Computed values

Task: estimate the HSE result for Ag2Al6AsP3S4 in Pm.
Answer: computed band gap 2.83 eV

Task: estimate the r²SCAN0 result for Sr8Ca7CuO16 in Fmmm.
Answer: computed band gap 4.63 eV

Task: estimate the r²SCAN result for Hf3AsN3 in P-31m.
Answer: density 9.74 g/cm3, atomization energy per atom 6.75 eV/atom and total density of states (TDOS) at EF 0.21 per eV per atom

Q: What does r²SCAN give for W3ReC4 in P-6m2?
A: The cell volume per atom is 10.3 Å^3/atom.

Q: What does r²SCAN give for RbK3PO3N in P2_13?
A: The G-modulus is 5 GPa and the tensile modulus is 14 GPa.

Q: What does r²SCAN give for SrSc4InON2 in Cmcm (remark: the magnetic order is undecided)?
A: The magnetic moment per atom is 0.07 μB/atom.

Q: What does r²SCAN+U give for triple perovskite Ba3CoTa2O9?
A: The B0 is 152 GPa.

Q: What does HSE give for In4TiO8 in R3?
A: The computed band gap is 3.42 eV.

Task: estimate the PBE0 result for Ba3PbBi4O12 in P1.
Answer: ΔEf -1.59 eV/atom

Task: estimate the r²SCAN result for a neutral missing O atom in LiBe2BO4 in Pc.
Answer: total magnetic moment difference (cell with one vacancy minus perfect cell) 0.00 Bohr magnetons

Q: What does r²SCAN give for Nd7Ni6In2Sn in Amm2 (remark: 4f moments left out; the magnetic order is undecided)?
A: The magnetic moment per atom is 0.07 μB/atom.

Task: estimate the r²SCAN result for Sr3Nb6F20 in P-3c1.
Answer: ε_elec from r2SCAN 2.77

Q: What does RPA, on RPBE's structures give for the (001) surface plane of TaIr5Zn2 in I4/mmm (sites: 2)?
A: The RPA adsorption energy of CO is -1.36 eV.

Q: What does HSE give for Li3La3Sb4 in I-43d?
A: The computed smallest direct band-gap energy Eg,dir is 0.58 eV and the computed band gap with SOC is 0.41 eV.

Task: estimate the r²SCAN result for the (10-10) surface of Ba6Sr4V6O25 in P3.
Answer: surface formation energy 0.68 J m-2

Task: estimate the r²SCAN+rVV10 result for Ca4AgAsSe2 in I4/mmm.
Answer: G-modulus 28 GPa and tensile modulus 69 GPa

Q: What does the study of a defect (r²SCAN, along one configuration coordinate) give for Cu replacing Zn in CsLaZnTe3 in Cmcm?
A: The full width at half height of the defect luminescence band at room temperature is 0.32 eV and the Huang-Rhys factor of the defect is 26.1.

Task: estimate the r²SCAN result for a neutral missing O atom in AuPaO4 in I4/mcm.
Answer: total magnetic moment difference (cell with one vacancy minus perfect cell) 0.00 Bohr magnetons

Q: What does r²SCAN+rVV10 give for the (010) surface plane of NiIrGe2 in Pmc2_1 (spin-restricted)?
A: The surface formation energy is 2.05 J m-2.

Task: estimate the HSE result for RbKHfO2(O2) in Pca2_1.
Answer: computed smallest direct band-gap energy Eg,dir 5.60 eV and computed band gap with SOC 5.59 eV

Task: estimate the r²SCANh result for SrZn15SeS15 in Pmn2_1.
Answer: magnetic moment per atom 0.00 μB/atom

Task: estimate the r²SCAN+rVV10, against HSE06's band edges result for a H interstitial in BaAg2SiSe4 in I222.
Answer: EC − ED 1.16 eV, acceptor level above the VBM 0.06 eV, depth of the defect's deepest level from the nearer band edge 0.06 eV and formation energy of interstitial H⁺ with the Fermi level at the valence band maximum 1.81 eV

Q: What does r²SCAN give for Sr3Ga2Ge4O14 in P321?
A: The cell volume per atom is 13.0 Å^3/atom.

Task: estimate the HSE result for Ga2GeSiTe2 in R3m.
Answer: computed smallest direct band-gap energy Eg,dir 1.33 eV and computed band gap with SOC 0.96 eV

Task: estimate the r²SCAN+rVV10 result for La2Bi9SnO2Se7 in Cm.
Answer: density 7.84 g/cm3, E_hull (compound itself excluded from the hull) 120 meV/atom, atomization energy per atom 3.73 eV/atom and total density of states (TDOS) at EF 0.15 per eV per atom

Task: estimate the r²SCAN+rVV10 result for Cs5As3O10 in C2/c.
Answer: ΔEf -1.83 eV/atom

As measured, YCo4B (P6/mmm) has an ordered moment of 0.6 μB (powder, for Co, neutron diffraction) and a net moment of 0.47 μB/atom (with saturation not fully attained at 9 T, at a low temperature, by magnetisation measurements, on a polycrystal).
Q: What does r²SCAN give for YCo4B in P6/mmm (remark: the magnetic order is undecided)?
A: The maximum local magnetic moment is 1.92 Bohr magnetons, the magnetisation μ0M is 0.71 T and the magnitude of the spin polarization at the Fermi level is 24 %.

Q: What does r²SCAN+rVV10 give for Zr2O3Te in Pca2_1?
A: The magnetic moment per atom is 0.00 μB/atom.

Q: What does r²SCAN+rVV10 give for AgCd2GaSe2S2 in Cm?
A: The G-modulus is 15 GPa and the tensile modulus is 41 GPa.

Q: What does HSE give for Al8F25 in P-42m?
A: The computed band gap is 7.17 eV.

Q: What does HSE give for Lu2Se3 in P-1?
A: The computed smallest direct band-gap energy Eg,dir is 2.78 eV.

Task: estimate the r²SCAN result for Hf2AuC in P4/nmm.
Answer: density 14.64 g/cm3, E_hull (compound itself excluded from the hull) 61 meV/atom, atomization energy per atom 6.72 eV/atom and total density of states (TDOS) at EF 0.39 per eV per atom